crystal; symmetry; system; measured; functional; remark; result
NbRhAl5 intermetallic; P4/mmm; -; -; rSCAN; -; V/N 16.0 Å³ per atom
ZrMnGe; I4/mmm; -; -; DFT (PBEsol); -; "mean density of states in a window of roughly ±0.2 eV centred on EF 0.724 states/eV per atom; spin polarisation near the Fermi level 26.39 %; maximum local spin moment 1.900 Bohr magnetons; E_MAE (easy axis > 0) 0.102 meV per atom; MAE per unit volume (positive for easy-axis anisotropy) 1.032 MJ/m³; orbital part of the moment on the most strongly magnetic element 0.015 Bohr magnetons"
SnGe; P21; -; -; HSE06 hybrid DFT; -; computed minimum direct band gap 0.534 eV
bismuth tungsten oxide (Bi2WO6); Aea2; -2% (100) biaxial strain; -; DFT (PBEsol); -; "hole effective mass mh* harmonically averaged over directions 4.969 m_e; energy difference ΔE with respect to the unstrained lattice 4.636 meV per atom; average in-plane stress (tensile positive) -2.795 GPa"
Si3GeSn2; P3m1; -; -; DFT (PBEsol); -; mean density of states in a window of roughly ±0.4 eV centred on EF 0.177 states/eV per atom
Sn2GeS6; R-3; at 2 GPa; -; rev-vdW-DF2; -; hole effective mass mh* harmonically averaged over directions 0.634 m_e
Ir3AgCu4 intermetallic; Pmm2; -; -; r2SCAN meta-GGA; -; mean density of states in a window of roughly ±0.2 eV centred on EF 0.831 states/eV per atom
Mn4W2GeSi; P4/mmm; -; -; HSE12; without LO-TO splitting; ω_max(Γ) 386 cm-1
GaIrCaSrO6; Cm; uniaxial strain ∥ [001]: +2%, transverse dimensions constant; -; DFT (PBEsol); doubtful: two programs disagree under PBEsol; "mean density of states in a window of roughly ±0.2 eV centred on EF 0.516 states/eV per atom; spin polarisation near the Fermi level -37.45 %"
PtCsO6I; P312; -; -; TPSSh; -; computed energy gap 3.06 eV
Ge2Te5; C2/m; +3.6% shear strain between [100] and [010]; -; optPBE-vdW; -; "energy difference ΔE with respect to the unstrained lattice 1.824 meV per atom; shear stress σs 0.478 GPa"
Ga2Al3N5; Imm2; -; Al0.6Ga0.4N (alloy, wurtzite, P63mc): band gap 4.72 eV (film, 295 K, optical transmission); HSE06 hybrid DFT; -; computed energy gap 4.44 eV
Fe2CrMn intermetallic; Fm-3m; -; -; MACE-MPA-0 (machine-learned potential); -; "polycrystalline P-wave velocity 5.247 km s⁻¹; transverse sound velocity vt of the polycrystalline aggregate 3.140 km s⁻¹; Debye temperature from elastic constants 460.9 K"
indium nitride (InN); F-43m; -; band gap 0.61 eV (zincblende, direct); HSE06 hybrid DFT; -; computed minimum direct band gap 0.532 eV
hafnium tantalum tungsten nitride (Hf3Ta2WN6); P3m1; [11-20] axis strained uniaxially by +3%; -; r2SCAN meta-GGA; -; "lattice parameter along the a axis 3.011 angstrom; unit-cell parameter c 16.68 angstrom; mass per unit volume 14.51 g/cm³; average nearest-neighbor distance 2.187 angstrom; shortest N–neighbor distance in the first coordination shell 2.156 angstrom; longest N–neighbour distance in the first coordination sphere 2.348 angstrom"
R-Nb2O5; -; -; volume 14.64 Å³/atom (diffraction); PET-MAD-S 1.6 (machine-learned potential); -; V/N 14.0 Å³ per atom